DFT results

Compound, Space group, System, Theory, Remark, Result, lab value
Tl2SeO4, Pnma, -, r2SCAN+rVV10, -, compression modulus 33 GPa, -
Sc4HfN5, Immm, Be_i defect, r²SCAN, -, binding energy Eb of one inserted Be atom -3.73 eV; excess volume of the cell with one added Be atom over the pristine cell 6.0 Å³; change in total magnetic moment of the cell on adding one Be atom 0.00 Bohr magnetons, -
Lu2ZrO5, C2/c, (11-2) surface, r²SCAN, -, E_vac − E_VBM 6.5 eV, -
ZnS, P63mc, (11-20) surface, band alignment in G0W0 (on r2SCAN's bands), -, "E_vac − E_VBM at the G0W0 level 7.36 eV; E_vac − E_CBM (G0W0, most stable face) 3.64 eV", "ZnS (phase not stated): ionisation energy = 7.5 eV, electron affinity = 3.9 eV (300 K)"
Th2CN, R-3m, -, r2SCAN+rVV10, -, area-weighted mean surface energy from the Wulff construction 1.26 J m⁻²; Wulff shape flatness 1.04; elongation ratio of the Wulff shape 1; 5 nm particle formation energy -0.938 eV/atom, -
orthorhombic SrPbO3, Pnma, no spin, r²SCAN, -, heat of formation -1.9 eV/atom, "SrPbO3 (Pnma): formation enthalpy = -949.4 kJ/mol (powder, 298.15 K, isoperibol solution calorimetry in 6M HCl)"
HgAu2SiSe2S2, C2, (100) surface, RPBE, relaxed again to a b axis 14% longer than its try's, hydrogen adsorption energy calculated with the RPBE functional 0.84 eV, -
Sm3InS6, Cmc21, -, r²SCAN, -, heat of formation -2.0 eV/atom, -
RaMg2Pt, Cmcm, -, r2SCAN+rVV10, -, density 7.05 g/cm³; signed distance to the hull of all other phases (positive above) 16 meV atom⁻¹; cohesive energy 3.39 eV/atom; Fermi-level density of states 0.51 per eV per atom, -
Pd4CdSi2 (201), P42/mnm, -, r²SCAN, -, surface energy γ 1.2 J m⁻², -
ordered InSb0.5P0.5, I-42d, -, HSE, -, calculated lowest direct bandgap 0.76 eV; calculated band gap including spin-orbit coupling 0.64 eV, -
C49 HfSi2, -, -, r²SCAN, -, elongation ratio of the Wulff shape 1.02; Wulff shape flatness 1.19; relative area of the most exposed facet family in the Wulff construction 31 %; area-weighted mean surface energy from the Wulff construction 1.574 J m⁻²; 5 nm particle formation energy -0.359 eV/atom; sphericity of the Wulff shape 0.94, -
BaV3O6, Immm, -, HSE, -, calculated bandgap 0.4 eV, -
sulvanite Cu3NbTe4, -, V_Cu (q = 0) defect, r²SCAN, -, total magnetic moment difference (cell with one vacancy minus perfect cell) 0.00 Bohr magnetons, -
SrLaIn (10-12), P63/mmc, -, r²SCAN, -, surface energy γ 0.7 J m⁻², -
Sc8V7WO32, P1, -, r²SCAN, -, shear modulus 46 GPa; modulus of elasticity 125 GPa, -